TaTiMo (P3m1, No. 156) was studied in DFT (PBE), where its DOS near EF (about ±0.2 eV) equals 1.121 states/eV per atom.
fluorite-type PtGa₂ (Fm3̄m, No. 225) was studied in DFT (r2SCAN), where its DOS near EF (about ±0.2 eV) equals 0.355 states/eV per atom, its mean Fermi velocity ⟨vF⟩ equals 11.34 10⁵ m/s, its direction-averaged Drude plasma frequency equals 8.461 eV and its product of resistivity and electron mean free path, averaged over directions equals 8.149 10⁻¹⁶ Ω m².
Within DFT (PBEsol), hexagonal hafnium diboride is found to have a DOS near EF (about ±0.2 eV) of 0.092 states/eV per atom, a G_Hill of 256.7 GPa, a Young's modulus E in the Hill approximation of 581.8 GPa, an elastic stiffness coefficient c11 of 627.0 GPa, an elastic stiffness coefficient c12 of 63.17 GPa and an elastic stiffness coefficient c13 of 132.5 GPa. Measurements on it find a shear modulus of 228 GPa and a Young's modulus of 500 GPa (AlB2 type).
Within PBE+SOC, Au (Fm-3m) (at 3 GPa) is found to have a DOS near EF (about ±0.2 eV) of 0.291 states/eV per atom and a mean Fermi velocity ⟨vF⟩ of 13.10 10⁵ m/s.
Within DFT (PBEsol), VZr₂N₃ (P3̄m1, No. 164) (remark: doubtful) is found to have a DOS near EF (about ±0.2 eV) of 0.498 states/eV per atom, a G_Hill of 157.5 GPa, a Young's modulus E in the Hill approximation of 398.1 GPa, an elastic stiffness coefficient c11 of 466.4 GPa, an elastic stiffness coefficient c12 of 155.2 GPa and an elastic stiffness coefficient c13 of 209.9 GPa.
Within DFT-LDA, HfIr₃ (Pm3̄m, No. 221) is found to have a DOS near EF (about ±0.2 eV) of 0.672 states/eV per atom and a mean Fermi velocity ⟨vF⟩ of 5.225 10⁵ m/s.
Within rev-vdW-DF2, calcium digermanide (CaGe₂) (I4/mmm, No. 139) is found to have a DOS near EF (about ±0.2 eV) of 0.506 states/eV per atom and a mean Fermi velocity ⟨vF⟩ of 5.718 10⁵ m/s.
Within DFT (PBE), D022 titanium trialuminide (at 6 GPa) is found to have a DOS near EF (about ±0.2 eV) of 0.421 states/eV per atom and a mean Fermi velocity ⟨vF⟩ of 4.701 10⁵ m/s.
D022 niobium trialuminide (I4/mmm, No. 139) (-2% uniaxial strain along [110]) was studied in WC, where its DOS near EF (about ±0.2 eV) equals 0.131 states/eV per atom.
Within DFT (PBE), VMn (Pm-3m) is found to have a DOS near EF (about ±0.2 eV) of 0.372 states/eV per atom and a mean Fermi velocity ⟨vF⟩ of 4.900 10⁵ m/s.
HfTiC₂ (P4/nmm, No. 129) was studied in DFT (PBE), where its DOS near EF (about ±0.2 eV) equals 0.151 states/eV per atom.
rutile-type osmium dioxide was studied in DFT (PBE), where its DOS near EF (about ±0.2 eV) equals 0.463 states/eV per atom.
Within DFT (r2SCAN), CaF2-type nickel disilicide (at 4 GPa) is found to have a DOS near EF (about ±0.2 eV) of 0.264 states/eV per atom, a mean Fermi velocity ⟨vF⟩ of 6.551 10⁵ m/s, a direction-averaged Drude plasma frequency of 5.349 eV and a product of resistivity and electron mean free path, averaged over directions of 13.79 10⁻¹⁶ Ω m². Measurements on NiSi2 (Fm-3m) at ambient pressure find a plasma energy of 4.6 eV (Drude fit to optical constants).
Within DFT-LDA, LiIr (P-6m2) is found to have a DOS near EF (about ±0.2 eV) of 0.612 states/eV per atom.
Within DFT (PBEsol), Ta2RhAl5 (P4/mmm) is found to have a DOS near EF (about ±0.2 eV) of 0.570 states/eV per atom, a G_Hill of 78.79 GPa, a Young's modulus E in the Hill approximation of 201.6 GPa, an elastic stiffness coefficient c11 of 229.7 GPa, an elastic stiffness coefficient c12 of 139.6 GPa and an elastic stiffness coefficient c13 of 99.56 GPa.
alpha-Sn (Fd-3m) (at 2 GPa) was studied in DFT (PBEsol), where its DOS near EF (about ±0.2 eV) equals 0.052 states/eV per atom, its G_Hill equals 21.84 GPa, its Young's modulus E in the Hill approximation equals 57.39 GPa, its elastic stiffness coefficient c11 equals 71.76 GPa, its elastic stiffness coefficient c12 equals 41.19 GPa and its elastic stiffness coefficient c44 equals 27.74 GPa. When Sn (Fd-3m) at ambient pressure is measured, the C12 is 29.3 GPa (semiconducting form). When Sn (I41/amd) at ambient pressure is measured, the shear modulus is 18.4 GPa (cast). When Sn (body-centred tetragonal, I41/amd) at ambient pressure is measured, the Young's modulus is 55 GPa. When Sn (cubic, Fd-3m) at ambient pressure is measured, the C11 is 69 GPa (single crystal). When Sn (gray tin, Fd-3m) at ambient pressure is measured, the C44 is 36.2 GPa.
SrCd2Si2 (I4/mmm) was studied in DFT (PBEsol), where its DOS near EF (about ±0.2 eV) equals 0.308 states/eV per atom, its G_Hill equals 28.25 GPa, its Young's modulus E in the Hill approximation equals 73.48 GPa, its elastic stiffness coefficient c11 equals 100.6 GPa, its elastic stiffness coefficient c12 equals 32.43 GPa and its elastic stiffness coefficient c13 equals 48.56 GPa.
Within DFT-LDA, CsCl-type SbIn (Pm3̄m, No. 221) is found to have a DOS near EF (about ±0.2 eV) of 0.587 states/eV per atom and a mean Fermi velocity ⟨vF⟩ of 11.10 10⁵ m/s.
HfTaC (P3m1) was studied in DFT-LDA, where its DOS near EF (about ±0.2 eV) equals 0.924 states/eV per atom and its mean Fermi velocity ⟨vF⟩ equals 3.055 10⁵ m/s.
NiCuAl₃ (P3m1, No. 156) was studied in PW91, where its DOS near EF (about ±0.2 eV) equals 0.201 states/eV per atom.
SrPd (Cmcm, No. 63) (on the lattice of LaPd) was studied in WC, where its DOS near EF (about ±0.2 eV) equals 0.225 states/eV per atom and its mean Fermi velocity ⟨vF⟩ equals 3.230 10⁵ m/s.
titanium hydride (TiH₂) (P4₂/mnm, No. 136) was studied in DFT (r2SCAN), where its DOS near EF (about ±0.2 eV) equals 0.303 states/eV per atom and its total energy relative to the CaF₂-type structure equals 208.5 meV atom⁻¹.
TiTaCN (P3m1, No. 156) was studied in revPBE, where its DOS near EF (about ±0.2 eV) equals 0.283 states/eV per atom and its mean Fermi velocity ⟨vF⟩ equals 4.073 10⁵ m/s.
antifluorite diiridium phosphide was studied in DFT (r2SCAN), where its DOS near EF (about ±0.2 eV) equals 0.262 states/eV per atom, its mean Fermi velocity ⟨vF⟩ equals 11.20 10⁵ m/s, its direction-averaged Drude plasma frequency equals 7.934 eV and its product of resistivity and electron mean free path, averaged over directions equals 9.210 10⁻¹⁶ Ω m².